Compound & Space group & Functional & Remark & Result & lab value \\
\hline
AuAlS$_{2}$ & P4$_{2}$/m & r2SCAN+D3(BJ) & - & mass density 4.816 g/cc; average nearest-neighbor distance ⟨d$_{NN}$⟩ 2.293 angstrom; a-axis lattice constant 5.746 angstrom; c-axis length 6.017 angstrom; shortest distance between gold and a neighbouring atom 2.311 angstrom & - \\
FePbF$_{6}$ & R$\bar{3}$ & r²SCAN & - & lowest optical phonon frequency at Γ (imaginary shown as negative) -29.64 cm⁻¹ & - \\
V$_{2}$MoCu & Fm$\bar{3}$m & PET-OMat-S (machine-learned potential) & - & G$_{H}$ 47.03 GPa; E$_{Hill}$ 129.4 GPa; C$_{11}$ 211.3 GPa; C$_{12}$ 155.0 GPa; C$_{44}$ 66.37 GPa; VRH Poisson's ratio 0.376 & - \\
Co$_{2}$N & Pnnm & PET-OMAD-S (machine-learned potential) & without LO-TO splitting & highest Γ-point phonon frequency 648 cm⁻¹ & - \\
Al$_{2}$B$_{3}$N$_{4}$Sb & Imm2 & r²SCAN & - & near-Fermi-level density of states (DOS, window half-width ≈ 0.2 eV) 0.102 states/eV per atom & - \\
Nb$_{3}$As & Pm$\bar{3}$n & revTPSS & - & mean atomic volume 16.5 Å3/atom & Nb3As (P42/n): volume = 17.22 Å³/atom (diffraction) \\
NbRh$_{2}$ & Fd$\bar{3}$m & HSE06 & - & heat of formation -0.25 eV/atom & - \\
WNbS$_{2}$Se$_{2}$ & P3m1 & HSE06+D3(BJ) & - & computed E$_{gap}$ 0.00 eV & - \\